Calculated properties

SCAN0 gives zinc-blende MgSe [F-43m] (+2.4% shear strain between [001] and [110]) a calculated direct band gap of 4.573 eV. Experiment gives unstrained MgSe (zinc blende, F-43m) a band gap of 4.05 eV (300 K).

PET-OMat-S (machine-learned potential) predicts that Co1 Ni5 [P6̄m2, no. 187] has a G_H of 82.73 GPa, a Young's modulus E in the Hill approximation of 217.8 GPa, a single-crystal elastic constant C11 of 329.0 GPa, a single-crystal elastic constant C12 of 146.3 GPa, a single-crystal elastic constant C13 of 116.9 GPa and a single-crystal elastic constant C33 of 361.0 GPa.

PET-OMat-S (machine-learned potential) predicts that Al2 Ta1 Ti1 [P2/m, no. 10] has a min. optical phonon freq. at Γ (imag. as negative) of 109.9 1/cm.

HISS gives CrB-type zirconium monosilicide (remark: doubtful) an avg. Fermi velocity v_F of 5.954 10⁵ m/s.

GFN1-xTB (tight binding) predicts that B2 N1 P1 [P3m1, no. 156] ((101̄0) plane strained biaxially by +3%, remaining dimensions unchanged) (remark: without LO-TO splitting) has a highest-frequency Γ mode without LO–TO splitting of 883 1/cm.

DFT-PBEsol gives AlGaV2O8 [Cm] an E_form of -2.4 eV atom⁻¹.

DFT-PBEsol gives C4 Ta1 V1 W2 [R3̄m, no. 166] a min. optical phonon freq. at Γ (imag. as negative) of 67.84 1/cm.

DFT-PBEsol predicts that Ag5 Au2 Na1 [Cmmm, no. 65] (remark: doubtful: the cell and its end members may not have kept one structure) has an AuAg₃–AuNa₃ mixing energy (I4/mmm endmembers as reference) of 5.673 meV/atom.

DFT-PBEsol gives Bi1 Ca1 K1 [P4/nmm, no. 129] (remark: doubtful) a mean high-frequency relative permittivity of 7.144 and a long-wavelength refractive index n_∞ averaged over polarisation directions of 2.673.

WC gives Au1 Ba1 La2 [P4mm, no. 99] an E_form of -0.3 eV atom⁻¹.

sX-LDA predicts that tetragonal strontium molybdate has a calculated bandgap of 5.0 eV.

r2SCAN+rVV10 gives As1 Co1 Pd1 [F4̄3m, no. 216] a calculated bandgap of 0.0 eV.

DFT-r2SCAN predicts that ordered In₀.₅Al₀.₅P [P4̄m2, no. 115] (-3% isotropic strain within the (100) plane) (remark: without LO-TO splitting) has a highest-frequency Γ mode without LO–TO splitting of 450 1/cm.

BLYP predicts that alpha-PbO2-type SnO2 [Pbcn] (remark: doubtful) has a mean high-frequency relative permittivity of 5.398 and a long-wavelength refractive index n_∞ averaged over polarisation directions of 2.323. Measurements on SnO2 (P42/mnm) find an electronic permittivity of 4.05 (average over crystal directions) and a refractive index of 1.997 (at 589 nm).

DFT-PBEsol predicts that C1 Nb1 Ta1 [P31m, no. 157] has an electrical resistivity at 300 K of 32 μΩ cm.

DFT-r2SCAN gives Ir1 Nb3 Ni2 [P4/mmm, no. 123] (in the Nb₃IrPt₂ lattice) a min. optical phonon freq. at Γ (imag. as negative) of 65.84 1/cm.

MS1 predicts that TiSi3C4 [Pmm2] (+1% biaxial strain in the (001) plane) has a calculated direct band gap of 1.892 eV.

DFT-r2SCAN gives ordered CoSi₀.₇₅Ge₁.₂₅ [P4̄3m, no. 215] a D(E) averaged from about 0.4 eV below to about 0.4 eV above E_F of 0.406 states/eV per atom, a highest Gamma-point phonon wavenumber of the calculated cell of 312.1 1/cm and a CoSi₂–CoGe₂ mixing energy (Fm3̄m endmembers as reference) of 41.47 meV/atom.

DFT-PBEsol gives Au1 Mg4 Pd2 Rh1 [R3̄m, no. 166] (uniaxial [0001] strain of -2%) a D(E) averaged from about 0.2 eV below to about 0.2 eV above E_F of 0.421 states/eV per atom, an energy relative to the unstrained structure of 3.558 meV/atom and a uniaxial stress σ (positive in tension) of -3.752 GPa.

DFT-HSE06 predicts that Se1 Te2 Zn3 [Immm, no. 71] (remark: without LO-TO splitting) has a highest-frequency Γ mode without LO–TO splitting of 139 1/cm.

PET-OMAD-S (machine-learned potential) gives Ga2AlP2As [P-3m1] a single-crystal elastic constant C44 of 49.68 GPa, a ν_VRH of 0.306, a polycrystalline P-wave velocity of 5.366 km s⁻¹, a transverse acoustic velocity v_T in polycrystalline form of 2.836 km s⁻¹ and a Debye temperature from elastic wave velocities of 366.9 K.

PET-OMat-S (machine-learned potential) gives Ag5Sn [P-62m] (+2% biaxial strain in the (0001) plane, other dimensions held) (remark: without LO-TO splitting) a highest-frequency Γ mode without LO–TO splitting of 133 1/cm.

HSE06+D3 predicts that aluminum monosulfide (AlS) [P6₃/mmc, no. 194] (in the GaS lattice) has an average nearest-neighbor distance of 2.311 Å and a mean Al-site bond distance (CN = 4) of 2.377 Å.

rev-vdW-DF2 gives Sn3Ge8Pb [P3m1] (-2.25% biaxial strain in the (11-20) plane) a min. optical phonon freq. at Γ (imag. as negative) of 21.25 1/cm.

DFT-PBEsol predicts that Be1 Ge1 Hg1 Te4 [I4̄, no. 82] has a single-crystal elastic constant C44 of 27.52 GPa, a ν_VRH of 0.268, a polycrystalline P-wave velocity of 3.072 km s⁻¹, a transverse acoustic velocity v_T in polycrystalline form of 1.730 km s⁻¹ and a Debye temperature from elastic wave velocities of 185.9 K.

vdW-DF2 gives As1 La1 Pt1 [P6̄m2, no. 187] an E_form of -1.3 eV atom⁻¹.

DFT-HSE06 predicts that Ta6C5 [C2/m] (-1% biaxial strain in the (001) plane) has a calculated bandgap of 0.0 eV.

DFT-PBEsol predicts that Al1 C1 Hf1 Ta1 [P6̄m2, no. 187] has a min. optical phonon freq. at Γ (imag. as negative) of 59.59 1/cm, a phonon-limited basal-plane resistivity at 300 K of 23.60 μΩ cm, a c-axis ρ_e-ph at 300 K of 33.61 μΩ cm, an electron-phonon coupling parameter of 0.269 and an electronic mean free path ℓ at 300 K of 8.652 nm.

N12 predicts that Ta2Ni [Fmmm] has a D(E) averaged from about 0.4 eV below to about 0.4 eV above E_F of 0.879 states/eV per atom.

DFT-PBEsol gives Hf1 Si1 Ti1 [P4/nmm, no. 129] (uniaxial [110] strain of +2.4%) a min. optical phonon freq. at Γ (imag. as negative) of 101.5 1/cm.

TASK gives Ba3 Bi4 Cu2 Mg2 [P3̄m1, no. 164] an effective mass of electrons of 0.04 m_e.

DFT-HSE06 predicts that Ag1 Au1 Cl6 [R3̄, no. 148] has a theoretical density of 4.236 g/cm³, an average nearest-neighbor distance of 2.387 Å, a lattice constant a of 6.389 Å, a c of 17.21 Å and a mean Cl-site bond distance (CN = 2) of 2.534 Å.